{"compound": "zinc-blende GaAs", "space_group": "F-43m", "observed": "electron mass 0.067 m_e (zinc blende, literature value)", "method": "PBE", "mean electron effective mass [m_e]": 0.03}
{"compound": "GeSi3", "space_group": "P3m1, trigonal", "system": "+1.6% biaxial (0001) strain at constant perpendicular cell length", "method": "PBEsol", "remark": "doubtful: the gap is so narrow that the bands may be inverted", "mean electron effective mass [m_e]": 0.28}
{"compound": "fluorite CeO2", "system": "uniaxial strain ∥ [111]: +2%, transverse dimensions constant", "method": "LAK", "remark": "doubtful", "mean electron effective mass [m_e]": 3.78}
{"compound": "B1 SrS", "system": "-0.5% uniaxial deformation along [001]", "method": "optB86b-vdW", "remark": "doubtful", "mean electron effective mass [m_e]": 0.41}
{"compound": "zinc-blende CdS", "space_group": "F-43m", "system": "-3.6% biaxial strain in the (001) plane, other dimensions held", "observed": "unstrained CdS (P63mc): electron mass 0.2 m_e (0 K)", "method": "PBE", "mean electron effective mass [m_e]": 0.13}
{"compound": "c-BN", "system": "-2% equibiaxial strain in (110)", "method": "WC", "mean electron effective mass [m_e]": 0.38}
{"compound": "AlInO3", "space_group": "R3m, rhombohedral", "method": "PBE", "mean electron effective mass [m_e]": 0.26}
{"compound": "cubic BAs", "space_group": "F-43m, cubic", "system": "+1.5% uniaxial deformation along [111]", "method": "GFN1-xTB (tight binding)", "mean electron effective mass [m_e]": 0.36}
{"compound": "Al3P2Sb", "space_group": "I-4m2, tetragonal", "system": "constrained to the Ga3P2Sb lattice", "method": "TASK", "remark": "doubtful", "mean electron effective mass [m_e]": 0.35}
{"compound": "α-quartz SiO2", "system": "+1% equibiaxial strain in (0001)", "observed": "SiO2 (amorphous): electron mass 0.5 m_e (film, tunnelling effective mass, thermally grown thin oxide, Fowler-Nordheim tunnelling)", "method": "mBJ", "mean electron effective mass [m_e]": 0.57}
{"compound": "GeC", "space_group": "R-3m", "system": "-1.2% uniaxial strain along [0001]", "method": "RPBE", "mean electron effective mass [m_e]": 0.33}
{"compound": "Al2ScN3", "space_group": "P3m1, trigonal", "system": "+2% uniaxial deformation along [0001]", "method": "PBEsol", "mean electron effective mass [m_e]": 1.21}
{"compound": "Rb2CsI3", "space_group": "P-3m1, trigonal", "method": "PBE", "mean electron effective mass [m_e]": 0.30}
{"compound": "3C-SiC", "space_group": "F-43m, cubic", "system": "under 9 GPa pressure", "observed": "SiC (3C, F-43m) at ambient pressure: electron mass 0.32 m_e (conductivity)", "method": "GFN1-xTB (tight binding)", "mean electron effective mass [m_e]": 0.42}
{"compound": "BeTe", "space_group": "F-43m", "system": "+1% uniaxial strain along [111]", "method": "PBEsol", "mean electron effective mass [m_e]": 0.34}
{"compound": "PtS", "space_group": "P42/mmc", "method": "revTPSS", "mean electron effective mass [m_e]": 1.12}